Within PBEsol, Al2GaB2P5 in Cm, #8 is found to have a volume of 16.4 Å³/atom.

ZrCoNiSi2 in I-4m2, #119 (+1% uniaxial strain along [001]) was studied in PBEsol, where its volume equals 13.3 Å³/atom.

Within rev-vdW-DF2, AgMg2AlTe4 in I-42m, #121 (at 1.5 GPa) is found to have a volume of 31.2 Å³/atom.

Within r²SCAN+rVV10, Ba5Sb4 in Cmce, #64 is found to have a volume of 40.7 Å³/atom.

Within PBEsol, LiInSi2O6 in C222 is found to have a volume of 14.4 Å³/atom. Experimentally, LiInSi2O6 (C2/c) has a volume of 11.19 Å³/atom (diffraction).

Within EAM (force field), Fe7Al2 in P-3m1, #164 (+2.4% biaxial strain in the (0001) plane) is found to have a volume of 12.9 Å³/atom.

Within rev-vdW-DF2, YbCo2Ge2 in I4/mmm is found to have a volume of 15.8 Å³/atom.

EuNi2Si2 in I4/mmm, #139 was studied in r2SCAN, where its volume equals 15.6 Å³/atom.

SO2 in Aea2 was studied in r²SCAN+rVV10, where its volume equals 16.5 Å³/atom. Experimentally, SO2 (Aea2) has a volume of 18.45 Å³/atom (143 K, diffraction).

Within PBEsol, ZnTi in P4/nmm, #129 is found to have a volume of 15.0 Å³/atom.

KSr2O6I in R-3, #148 (+0.75% biaxial strain in the (11-20) plane) was studied in PBEsol, where its volume equals 15.5 Å³/atom.

Ti4RuAg in P4/mmm was studied in PET-OMat-S (machine-learned potential), where its volume equals 16.4 Å³/atom.